Zr3Cl4F2, two-dimensional crystal, -0.75% in-plane uniaxial strain perpendicular to the shortest lattice vector
functional: PW91
electron affinity χ: 2.93 eV

TiSn2SSe5 [P3m1], +1.5% uniaxial strain along [11-20]
functional: PBE+D3(BJ)
cell volume per atom: 23.6 Å³/atom

gallium telluride (GaTe), two-dimensional crystal, +1% in-plane biaxial strain
functional: DFT (PBEsol)
conduction-band effective mass: 0.26 m_0

Hg5Se2Te3 [C2], (001) plane strained biaxially by +3%, remaining dimensions unchanged
functional: Stillinger-Weber (force field)
strain-induced change in total energy: 17.11 meV/atom
avg. in-plane stress (+ = tension): 2.763 GPa

SnHfN2F2 [P-4m2]
functional: DFT (PBEsol)
crystal density: 8.556 g/cm3
mean NN distance: 2.119 Å
a: 3.629 Å
c lattice constant: 5.354 Å
⟨d⟩ from the Sn site to its 8 NNs: 2.315 Å

ZnMgO2 [P3m1], biaxially strained by +1% in the (10-10) plane
functional: DFT (PBEsol)
remark: doubtful
orientationally averaged effective hole mass (harmonic average): 0.741 m_0

niobium carbide (NbC) [P-6m2]
functional: DFT (r2SCAN)
density of electronic states g(E) within roughly 0.2 eV on either side of the Fermi level: 0.784 states/eV per atom

cubic germanium monosulfide [Fm-3m]
functional: DFT (r2SCAN)
cell volume per atom: 19.5 Å³/atom
observed: GeS (Pnma): volume 20.54 Å³/atom (diffraction)